DFT results

PbCd5Se4Te2 (P3m1, trigonal) | SG4 | average volume per atom 31.8 Å3/atom
S (elemental sulfur) (C2/c, monoclinic), +0.75% biaxial strain in the (100) plane | r²SCAN+D3(BJ) | average volume per atom 25.5 Å3/atom; vs measured: unstrained S (Fddd): volume = 25.78 Å³/atom (diffraction)
LaBiIn2O6 (P-6m2) | SevenNet-l3i5 (machine-learned potential) | average volume per atom 15.9 Å3/atom
HfSn2S2Se4 (Cm, monoclinic), +1.6% uniaxial strain along [010] | HSE06+D3 | average volume per atom 25.7 Å3/atom
YSeO3F (P-1) | PBEsol | average volume per atom 16.0 Å3/atom
Co2C (dicobalt carbide) (Pnnm, orthorhombic), -1.5% uniaxial strain along [100] | r²SCAN | average volume per atom 8.9 Å3/atom; vs measured: unstrained Co2C (Pnnm): volume = 9.38 Å³/atom (diffraction)
CuAlTe2 (copper aluminium ditelluride) (Pmm2, orthorhombic) | HSE06 | average volume per atom 27.6 Å3/atom
In4AlN3Sb2 (Cm, monoclinic) | PET-OMAD-S (machine-learned potential) | average volume per atom 19.8 Å3/atom
Ta8NiC4S8 (R-3m, rhombohedral), +1% biaxial strain in the (0001) plane | PET-OMat-S (machine-learned potential) | average volume per atom 15.5 Å3/atom
Tb2V2Hg (P2/m, monoclinic) | PBE | average volume per atom 22.5 Å3/atom
ScPd2Ga4 (R-3m, rhombohedral), +1% uniaxial strain along [11-20] | HSE06 | average volume per atom 16.8 Å3/atom
LiSc2BiO6 (R3, rhombohedral) | r²SCAN+rVV10+SOC | average volume per atom 11.8 Å3/atom
V9Re4 (R-3m, rhombohedral) | r²SCAN | average volume per atom 13.6 Å3/atom
Fe2Ni7 (P-62m, hexagonal) | PBEsol | average volume per atom 10.6 Å3/atom
CdRhH6 (R-3, rhombohedral) | SevenNet-0 (machine-learned potential) (remark: doubtful: it relaxed to a cell whose proportions differ from the given one's by over 8%) | average volume per atom 8.6 Å3/atom
Co2RuNiCu3 (Amm2) | MACE-MPA-0 (machine-learned potential) | average volume per atom 11.9 Å3/atom
NbWSe2Te2 (P3m1, trigonal) | rev-vdW-DF2 | average volume per atom 23.7 Å3/atom
ordered Si0.5Ge0.1Sn0.4 (R3m, rhombohedral), -0.5% biaxial strain in the (10-10) plane | PET-MAD-S 1.6 (machine-learned potential) | average volume per atom 25.9 Å3/atom
Mo3Co3Cu (R3m, rhombohedral), at 16 GPa | PBEsol | average volume per atom 12.0 Å3/atom
ordered Zr0.5Ti0.5N (P2/m, monoclinic) | r²SCAN+D3(BJ)-ATM | average volume per atom 10.8 Å3/atom
L12 titanium trialuminide (Pm-3m, cubic) | MACE-MPA-0 (machine-learned potential) | average volume per atom 15.5 Å3/atom
Ba2Cu4Sn3Bi (P-4m2, tetragonal), +2% biaxial strain in the (100) plane | HSE06 | average volume per atom 25.0 Å3/atom
CoNi3Cu4 (Cmm2, orthorhombic) | HISS (remark: doubtful) | average volume per atom 12.2 Å3/atom
U3Si2C2 (I4/mmm, tetragonal) | PBEsol | average volume per atom 15.3 Å3/atom
CuIn2Bi (R3m, rhombohedral) | r²SCAN | average volume per atom 24.7 Å3/atom
HgZn3S3Te (P3m1, trigonal) | PBEsol | average volume per atom 22.9 Å3/atom
Sr2MgTe3 (P-3m1, trigonal), P3m1 order with 17% unlike pairs | r²SCAN | average volume per atom 33.7 Å3/atom
Ba4Zr3TiO12 (P4/mmm, tetragonal), at 2 GPa | PBEsol | average volume per atom 14.0 Å3/atom
BiSbS4 (P1, triclinic) | r²SCAN+D3(BJ) | average volume per atom 23.8 Å3/atom
C4H4N8O2 (P21/c, monoclinic), at 6 GPa | r²SCAN+D3(BJ) | average volume per atom 8.2 Å3/atom; vs measured: C4H4N8O2 (P21/c) at ambient pressure: volume = 10.03 Å³/atom (153 K, diffraction)
Ga2TeSe4 (I4/m, tetragonal) | SCAN+rVV10 | average volume per atom 25.8 Å3/atom
Fe4PdPtB4 (P4/m, tetragonal), spins alternating (001) planes | r²SCAN | average volume per atom 9.9 Å3/atom